{"compound": "Ru2AgCu3", "space_group": "Amm2, orthorhombic", "system": "pressure: 6 GPa", "method": "DFT-r2SCAN", "volume [Å^3/atom]": 13}
{"compound": "GaB3As3Sb", "space_group": "P3m1, trigonal", "method": "DFT (LDA)", "volume [Å^3/atom]": 16}
{"compound": "Ba4Ga3Si5", "space_group": "P3m1, trigonal", "method": "DFT-HSE06", "volume [Å^3/atom]": 26}
{"compound": "gallium tantalate", "space_group": "C2/m, monoclinic", "method": "MACE-MPA-0 (machine-learned potential)", "volume [Å^3/atom]": 13}
{"compound": "Ga6PAs5", "space_group": "P-4m2, tetragonal", "method": "PET-MAD-S 1.6 (machine-learned potential)", "volume [Å^3/atom]": 22}
{"compound": "Ti6Ga2O", "space_group": "P-3m1, trigonal", "method": "r²SCAN+D3(BJ)", "volume [Å^3/atom]": 14}
{"compound": "Sn2NbTe6", "space_group": "C2/m", "method": "r²SCAN+rVV10", "volume [Å^3/atom]": 31}
{"compound": "CuGaSTe", "space_group": "I212121, orthorhombic", "method": "DFT (LDA)", "volume [Å^3/atom]": 22}
{"compound": "KH2N", "space_group": "P21/m, monoclinic", "method": "DFT-PBEsol", "volume [Å^3/atom]": 13, "experiment": "volume = 13.86 Å³/atom (diffraction)"}
{"compound": "In3NSb2", "space_group": "P3m1, trigonal", "method": "MS1", "volume [Å^3/atom]": 28}
{"compound": "Zr4AgGa", "space_group": "I422, tetragonal", "system": "-0.8% axial strain in the [100] direction", "method": "MACE-MPA-0 (machine-learned potential)", "volume [Å^3/atom]": 21}
{"compound": "SrLaAgIn", "space_group": "F-43m, cubic", "method": "r²SCAN-L", "volume [Å^3/atom]": 31}